Simulation summary

Formula  Symmetry  Case  Theory  Remark  Calculated E_gap [eV]  experimental value
chalcopyrite LiInS2  I-42d  -  DD-r2SCANH with spin-orbit coupling  -  4.00  LiInS2 (Pna21): band gap 3.56 eV (298 K)
triclinic Ir7ZnSr24O48  No. 2  -  HSE  -  0.30  -
3R beta-copper thiocyanate  -  -  HSE  -  3.42  band gap 3.6 eV (beta, hexagonal (rhombohedral), powder, UV-visible absorption)
orthorhombic Cu2Ti  No. 63  NM calculation  r²SCAN  -  0.00  -
monoclinic Al7YN8  No. 8  -  HSE  -  4.56  -
triclinic lead oxalate  No. 2  -  DD-RSH-CAM with spin-orbit coupling  -  5.68  -
orthorhombic zinc borate phosphate  No. 33  -  DD-r2SCANH with spin-orbit coupling  -  6.92  -
triclinic As16S17  No. 1  -  DD-RSH-CAM with spin-orbit coupling  -  3.02  -
monoclinic GaCdAgTe3  No. 8  -  G0W0 with spin-orbit coupling  -  0.68  -
Cu2MgGeSe2S2  C2  -  r²SCAN  -  0.80  -
Zn15BeGa8O16N8  P1  -  B3LYP  -  2.99  -
monoclinic C2H4N4  No. 9  -  HSE  -  6.78  -
triclinic Ga4PdMg3Ag8F28  No. 1  -  HSE  -  3.73  -
Na2Sn2Se3  I213  -  HSE  -  1.27  -
triclinic CsSb2S4  No. 2  -  r2SCAN+rVV10  -  1.44  band gap 2.05 eV (experimental gap quoted from McCarthy and Kanatzidis)
Ba4Ga6O13  Iba2  -  HSEsol  -  4.49  -
monoclinic Rb4BiSbI10O30  No. 5  -  HSE06 with spin-orbit coupling  -  3.80  -
rhombohedral Bi4Te3Se3  No. 160  start: r²SCAN  GW (G0W0@r2SCAN)  -  0.68  -
Ga2GeSe  I-42d  -  HSE  -  1.20  -
K2PtAs2  Cmcm  -  r²SCAN  -  0.44  -
CsEuAsSe3  P21/c  -  HSE  -  1.79  -
triclinic Pr12Si5Se28  No. 1  -  HSE  4f levels left out  1.64  -
Cd3Se2S  Cmc21  -  HSE  -  1.79  -
monoclinic Sb4Te3Se3  No. 8  start: HSE06  GW (G0W0@HSE06)  -  0.36  Sb2Se1.5Te1.5 (alloy): optical gap 0.09 eV (optical properties)
Zn2OSe  I-42d  -  HSE  -  1.83  -
tetragonal Bi2LuO4Cl  No. 123  -  HSE  -  2.46  -
rhombohedral BiGeTe3  No. 148  -  HSE  -  0.99  -
Ca2In2S5  P-3m1  -  HSE  -  1.65  -
TmAl  Cmcm  -  HSE  4f levels left out  0.00  -
ilmenite-type magnesium metatitanate  -  -  DD-RSH-CAM  -  6.77  band gap 3.7 eV (298 K)
monoclinic AgMn8Sr8Na7H48  No. 8  -  HSE  -  2.41  -
tetragonal strontium nickel molybdate  -  -  r2SCAN+U+rVV10  -  2.54  Sr2NiMoO6 (I4/m): band gap 2.1 eV (nanostructure, optical absorption)